Simulation summary

CrLi$_{2}$Se$_{2}$ (P$\bar{4}$m2, #115) by WC (remark: doubtful: it includes the strain energy of another functional's geometry) => E$_{f}$ -0.8 eV per atom
anatase-type zirconium(IV) oxide by MACE-MPA-0 (machine-learned potential) => atomic volume 15 Å^3/atom [experiment: ZrO2 (P21/c): volume 11.70 Å³/atom (diffraction)]
AlInO$_{3}$ (R3c, #161), (0001) biaxial strain, ε = +1% by HSE06@PBE => calculated bandgap energy 3.7 eV
CsKY2Cd2N4 (I-42m) by DFT (PBEsol) => a-axis length 5.898 angstrom, lattice parameter c 13.26 angstrom, calculated density 4.541 g/cm^3, nearest-neighbor distance averaged over all atoms 2.441 angstrom, shortest K–X distance (X in the first shell) 3.109 angstrom, distance from K to its farthest first-shell neighbor 3.241 angstrom
lanthanum titanium trioxide (LaTiO$_{3}$) (P$\bar{3}$m1, #164), pressure: 5 GPa by DFT (PBE) => atomic volume 13 Å^3/atom [experiment: LaTiO3 (Pm-3m) at ambient pressure: volume 12.05 Å³/atom (diffraction)]
CoCd$_{3}$Se$_{2}$S$_{2}$ (Amm2, #38), in the ferromagnetic phase by RPBE => maximum spin magnetic moment on a single atom 2.303 Bohr magnetons
tantalum disulphide (TaS$_{2}$), 2D sheet by DFT-LDA => DOS near E$_{F}$ (about ±0.2 eV) 0.730 states/eV per atom
Ag$_{6}$GeWS$_{8}$ (Pm, #6) by HSE06@PBE => calculated bandgap energy 1.8 eV
SnBaN$_{2}$C$_{2}$S$_{2}$Cl$_{2}$ (Pm, #6) by DFT (PBEsol) => E$_{f}$ -0.7 eV per atom
BIT (Bi$_{4}$Ti$_{3}$O$_{12}$) (C2/m, #12), (001) biaxial strain, ε = +0.8% by PET-OMat-S (machine-learned potential) => E$_{strained}$ − E$_{unstrained}$ 0.878 meV atom⁻¹, mean in-plane stress σ$_{∥}$ (positive = tensile) 1.266 GPa
GeAsSe, 2D sheet, under an in-plane biaxial strain of +3% by r2SCAN meta-GGA => lowest ω$_{opt}$(Γ) (< 0 if imaginary) 34.41 1/cm
HfZrCN (R3m) by DFT (PBE) (remark: doubtful: it includes the strain energy of another functional's geometry) => E$_{f}$ -1.4 eV per atom
Ga$_{3}$Tl$_{3}$Se$_{4}$Te$_{2}$, 2D sheet by r2SCAN meta-GGA (remark: doubtful) => conduction band minimum below the vacuum level 5.0 eV
VInHg$_{2}$As$_{4}$ (I$\bar{4}$, #82) by PET-OMAD-S (machine-learned potential) => G$_{VRH}$ 10.92 GPa, VRH-averaged elastic modulus E 30.92 GPa, single-crystal elastic constant C11 71.97 GPa, single-crystal elastic constant C12 58.81 GPa, single-crystal elastic constant C13 55.68 GPa, single-crystal elastic constant C33 69.27 GPa
KNi2Se2 (I4/mmm), -2% biaxial strain in the (001) plane by PET-MAD-S 1.6 (machine-learned potential) => lowest ω$_{opt}$(Γ) (< 0 if imaginary) 39.40 1/cm
Pb$_{6}$S$_{5}$Se (C2/m, #12), (001) biaxial strain, ε = +3% by revTPSS => calculated bandgap energy 0.2 eV